With r2SCAN+rVV10, we obtain for monoclinic HgMg2Se3 (#9) a volume of 26.9 Å³ per atom.
With r2SCAN+rVV10, we obtain for monoclinic BiInO4 (#13) a volume of 12.9 Å³ per atom.
With r2SCAN meta-GGA, we obtain for tetragonal GeNi2PPr (#129) a volume of 16.1 Å³ per atom.
With r2SCAN meta-GGA, we obtain for hexagonal IrLi (#187) a volume of 13.3 Å³ per atom. Experimentally, IrLi (P-6m2) has a volume of 13.36 Å³/atom (diffraction).
With r2SCAN+U, we obtain for monoclinic CrO48Sc11W12 (#10) a volume of 11.6 Å³ per atom.
Calculations on orthorhombic HfIrTe4 (#31) with r2SCAN+D4 yield a volume of 28.0 Å³ per atom.
Calculations on monoclinic As2Te4Zr5 (#12) with r2SCAN+rVV10 yield a volume of 24.8 Å³ per atom.
With r2SCAN+rVV10, we obtain for xifengite (Fe5Si3) a volume of 11.3 Å³ per atom. Experimentally, Fe5Si3 (P63/mcm) has a volume of 11.58 Å³/atom (diffraction).
With r2SCAN meta-GGA, we obtain for TlF3 (Immm) a volume of 14.5 Å³ per atom. When TlF3 (Pnma) is measured, the volume is 12.25 Å³/atom (diffraction).
With r2SCAN+rVV10, we obtain for tetragonal CoGe3Sr (#107) a volume of 18.5 Å³ per atom.
With r2SCAN meta-GGA, we obtain for rhombohedral Au4Pd (#166) a volume of 17.0 Å³ per atom.
Calculations on monoclinic Ba2FeO5Y (#14) with r2SCAN+U yield a volume of 16.7 Å³ per atom.
Calculations on LiZrSb (P4/nmm) with r2SCAN meta-GGA yield a volume of 20.3 Å³ per atom.
With r2SCAN+U, we obtain for tetragonal Cr8F48Ti7Zr (#139) a volume of 15.8 Å³ per atom.
Calculations on orthorhombic La3Ni6Zn5 (#71) with r2SCAN+rVV10 yield a volume of 16.6 Å³ per atom.
Calculations on Ba3O2Br (P-3m1) with r2SCAN meta-GGA yield a volume of 25.2 Å³ per atom.